According to DFT (LDA), CaIrFeP2 [I-4m2] has an electronic DOS in a window of about ±0.2 eV centered on the Fermi energy of 0.388 states/eV per atom.

According to DFT (LDA), HfMo3C2N2 [C2/m] has an electronic DOS in a window of about ±0.2 eV centered on the Fermi energy of 0.264 states/eV per atom.

According to PBE0, RbLiGeF6 [P312] has a computed direct gap Eg,dir of 9.462 eV.

According to DFT (PBEsol), CsNa2SbSe4 [I-42m] has a lattice parameter along the a axis of 7.661 Å, a length of lattice vector c of 8.969 Å, a calculated density of 3.890 g/cc and a ⟨dNN⟩ of 2.740 Å.

At the DFT (r2SCAN) level, V3Mn5Co3Zn [P3m1] (on the lattice of Nb3Mn5Co3Zn) (remark: doubtful: the cells may be in different spin or electronic states, so their differences needn't come from the stated change) shows a spin polarization P close to the Fermi level of -11.66 %.

According to hybrid DFT (HSE06), RhCo3Ni2Ga6 [I4/mmm] (on the lattice of RhCo3Ni2Al6) has an electronic DOS in a window of about ±0.4 eV centered on the Fermi energy of 0.210 states/eV per atom and a spin polarization P close to the Fermi level of 3.76 %.

At the DFT (r2SCAN) level, CrRu2ZnN [P4/mmm] shows a volume of 12.4 Å³ per atom.

According to DFT (LDA), V2CAs2 [R-3m] (+1.5% biaxial strain in the (0001) plane) has a computed VBM–CBM gap of 0.00 eV.

According to PET-OMAD-S (machine-learned potential), Ca3Zn3Cd [Imm2] has a formation energy of -0.24 eV atom⁻¹.

In experiments on unstrained Bi3Se4 (R-3m), the volume is 29.67 Å³/atom (diffraction). According to GFN1-xTB (tight binding), Bi3Se4 [R-3m] (-1% biaxial strain in the (0001) plane) (remark: doubtful: it relaxed to a cell whose proportions differ from the given one's by over 8%) has a volume of 25.7 Å³ per atom.

Experiment gives Sb2S3 (Pnma) a = 11.305, b = 3.836, c = 11.223 Å (225 K, diffraction, on the paper's own axes). Experiment gives unstrained Sb2S3 (Pnma) a density of 4.64 g/cm³ (288 to 298 K). At the r2SCAN+D3(BJ) level, orthorhombic Sb2S3 (-1.5% uniaxial strain along [001]) shows a lattice parameter along the a axis of 11.49 Å, a length of lattice vector b of 3.848 Å, a length of lattice vector c of 10.99 Å, a calculated density of 4.647 g/cc, a ⟨dNN⟩ of 2.512 Å and a min. Sb–1NN distance of 2.471 Å.

At the DFT (PBEsol) level, ZnGaAlS4 [I-4] (+2.4% biaxial strain in the (001) plane, other dimensions held) shows a hole effective mass (harmonic mean over directions) of 0.590 m0, a strain-induced change in total energy of 6.547 meV/atom and an average in-plane normal stress (+ tensile, − compressive) of 2.217 GPa.

At the B3LYP level, PbCd3SeTe3 [Pmm2] shows a computed direct gap Eg,dir of 2.602 eV.

When SrCuSeF (P4/nmm) is measured, the optical gap is 2.8 eV (at an unstated temperature, by optical transmission, on a film). According to RS-DDH, SrCuSeF [P4/nmm] has a computed direct gap Eg,dir of 2.610 eV and a median optical transition energy of 7.226 eV.

At the BEEF-vdW level, AlB2-type CrB2 (+3% biaxial strain in the (0001) plane, other dimensions held) (remark: doubtful) shows a frequency of the lowest Γ-point optical mode (negative values denote imaginary frequencies) of 390.5 1/cm.

In experiments on SO2 (Aea2) at ambient pressure, the volume is 18.45 Å³/atom (143 K, diffraction). According to HSE06+D3, SO2 [Aea2] (at 3 GPa) has a volume of 15.3 Å³ per atom.

At the PET-OMAD-S (machine-learned potential) level, Ta4VW [C2/m] (+0.75% shear strain between [010] and [001]) shows a strain-induced change in total energy of 0.097 meV/atom and a shear stress of 0.232 GPa.

According to EAM (force field), L12 TaCo3 [Pm-3m] (+1.5% shear strain between [001] and [110]) has a strain-induced change in total energy of 0.996 meV/atom and a shear stress of 1.725 GPa.

According to DFT (r2SCAN), Ti2CoAl [I4/mmm] has a volume of 14.6 Å³ per atom.

At the DFT (LDA) level, GeSe2 [I-42d] (at 6 GPa) shows a volume of 21.6 Å³ per atom.

At the hybrid DFT (HSE06) level, Sr2Mn4Si3Ge [Amm2] shows a magnetic moment of 1.40 μB/atom.

At the PET-OMAD-S (machine-learned potential) level, Li2Ba2AsBi [Pmma] shows an energy relative to the P-6m2 ordering of 0.346 meV/atom.

At the r2SCAN+D3(BJ) level, C28H20N2O4 [C2/c] shows a frequency of the lowest Γ-point optical mode (negative values denote imaginary frequencies) of 30.43 1/cm.

At the PET-OMat-S (machine-learned potential) level, La4Au3Pb [Pmm2] (remark: without LO-TO splitting) shows a top zone-centre optical mode of 127 1/cm.

At the DFT (PBEsol) level, HfPdAgAl [P-43m] shows a formation energy of -0.50 eV atom⁻¹.

In the lab, C10H8Br2Fe (P21) at ambient pressure shows a volume of 11.53 Å³/atom (100 K, diffraction). According to PET-OMat-S+D3(BJ) (machine-learned potential), C10H8Br2Fe [P21] (at 4 GPa) has a volume of 9.4 Å³ per atom.

According to MACE-MPA-0 (machine-learned potential), Fe5Si7 [I4mm] has a frequency of the lowest Γ-point optical mode (negative values denote imaginary frequencies) of 92.12 1/cm.

At the PET-OMat-S (machine-learned potential) level, SrZnGeSe4 [Ama2] shows a volume of 28.0 Å³ per atom.

At the mTASK level, Cs4BeAsP [R3m] shows a computed VBM–CBM gap of 3.46 eV.

At the rVV10 level, C16H48Ge4Al2P2 [P-1] shows a computed direct gap Eg,dir of 3.780 eV.

According to hybrid DFT (HSE06), Li4CuBr5 [R3m] (+1% uniaxial strain along [11-20]) has a computed VBM–CBM gap of 3.35 eV.

At the MACE-MPA-0 (machine-learned potential) level, Mo2Co3Al [Cmmm] shows a volume of 12.6 Å³ per atom.